DFT results

At the PET-OMAD, harmonic, on a structure that the potential relaxed and DFT didn't level, portlandite (CaO2H2) (remark: without LO-TO splitting) shows a highest optical phonon frequency at Γ of 3665 cm⁻¹. Experimentally, CaO2H2 (P-3m1) has a highest zone-centre phonon of 3640 cm⁻¹ (portlandite, powder, FTIR transmittance in KBr pellet).